Crystal & Symmetry & System & Functional & Remark & Electron work function [eV] & expt. \\
\hline
CdMg10Pb & P-62m, No. 189 & (10-10)-oriented surface, 14.3 Å thin film & PBEsol & - & 3.47 & - \\
PtSb2 & P-3m1 & (10-10) surface, 13.8 Å film & optB88-vdW & - & 4.70 & - \\
IrSi & P213, No. 198 & (001)-oriented surface, 9.5 Å thin film & LDA & - & 4.92 & IrSi (Pnma): work function 5.08 eV (photoemission in UHV) \\
AsNb2P & Imm2, No. 44 & (010)-oriented surface, 6.8 Å thin film & PBE & - & 4.60 & - \\
corundum-type O3Ti2 & - & (0001)-oriented surface, 9.3 Å thin film & PBEsol & - & 3.19 & O3Ti2 (R-3c): work function 3.9 eV (single crystal, (10-12) face, UHV cleaved) \\
delafossite CoO2Pt & - & (11-20)-oriented surface, 4.2 Å thin film & LDA & - & 4.87 & - \\
La2BiO2 & I4/mmm & (100) surface, 6.1 Å film & RPBE+D3 & - & 2.64 & - \\
D023 Al3Zr & - & (100)-oriented surface, 4.0 Å thin film & r2SCAN & - & 3.96 & Al3Zr (phase not stated): work function 3.31 eV (1400 K, approximate) \\
MgPtScSi & P63mc, No. 186 & (10-10)-oriented surface, 3.7 Å thin film & LDA & - & 2.22 & - \\
ZrSeTe & - & sheet & PBE & - & 4.91 & - \\
AgLi & - & (10-10)-oriented slab, ~8 Å thick, outermost Li replaced by Au & WC & - & 4.61 & - \\
NiS4Zn & P21/c, No. 14 & (010)-oriented surface, 8.6 Å thin film & PBEsol & - & 4.88 & - \\
In & Im-3m, No. 229 & (111)-oriented surface, 5.5 Å thin film & r2SCAN+SOC & - & 4.20 & In (phase not stated): work function 4.12 eV (polycrystal or average over low-index faces) \\
B2 CuY & - & (110)-oriented surface, 7.3 Å thin film & PW91 & - & 2.71 & - \\
N5Sc3Y2 & C2/m, No. 12 & (100)-oriented surface, 4.7 Å thin film & PBEsol & - & 3.20 & - \\
Al3C3Zn & R3m, No. 160 & (11-20)-oriented surface, 5.1 Å thin film & PBEsol & - & 4.24 & - \\
AgIn & C2/m & (100) surface, 11.9 Å film & r2SCAN & doubtful: the cells may differ in a second way, such as a distortion that only some of them made, so their differences needn't come from the stated change & 4.18 & - \\
graphite (C) & P63/mmc & sheet, 5 layers & optB88-vdW & doubtful & 4.42 & C (monolayer graphene, P63/mmc): work function 4.62 eV (monolayer, photoemission low kinetic energy cutoff) \\
C3Hf2Ta & C2/m, No. 12 & (100)-oriented surface, 13.6 Å thin film & PBEsol & - & 3.69 & - \\
GeLaPt2Si & P4/nmm, No. 129 & (100)-oriented surface, 8.7 Å thin film & PBE & - & 4.01 & - \\
AlMnY & - & (100)-oriented slab, ≈10-Å-thick layer with the outermost Al substituted by Ga, indices in the ordered crystal's lattice basis & r2SCAN & doubtful & 3.55 & - \\
GdPt3 & - & (111)-oriented slab, thickness ≈ 9 Å & PBEsol & - & 4.29 & - \\
Pd3Rb2Se4 & Fddd, No. 70 & (010)-oriented surface, 5.7 Å thin film & PBE & - & 3.53 & - \\
MoPt2-type Ni2V & - & (010)-oriented surface, 8.8 Å thin film & PBEsol & - & 4.63 & - \\
BN2Sc & C2/m, No. 12 & (100)-oriented surface, 10.1 Å thin film & PBE & - & 4.72 & - \\
AgCa & Cmcm, No. 63 & (100)-oriented surface, 6.2 Å thin film & r2SCAN+rVV10 & - & 3.34 & - \\
FeB-type SiTi & - & (001)-oriented surface, 10.0 Å thin film & PBE+D2 & - & 4.08 & - \\
Ag2Li & P-3m1, No. 164 & (0001)-oriented surface, 13.7 Å thin film & rSCAN & - & 4.04 & - \\
V2MnCo & P4/mmm & (110) surface, 8.1 Å film & PBEsol & - & 4.72 & - \\
PdTe2 & P-3m1, No. 164 & (10-10)-oriented surface, 7.1 Å thin film & RPBE & - & 4.67 & - \\
LaRu2Si2 & I4/mmm, No. 139 & (100)-oriented surface, 8.4 Å thin film & BLYP & - & 3.88 & - \\
AlNbRu2 & Fm-3m, No. 225 & (110)-oriented surface, 8.7 Å thin film & r2SCAN & - & 4.47 & - \\